DFT results

formula & space group & method & V/N [Å^3/atom] & measured \\
\hline
LaHg$_{2}$ intermetallic & No. 191 & r²SCAN & 26.5 & volume = 25.83 Å³/atom (diffraction) \\
P$_{4}$S$_{3}$ (phosphorus sesquisulfide) & No. 62 & HSE06+D3 & 22.8 & - \\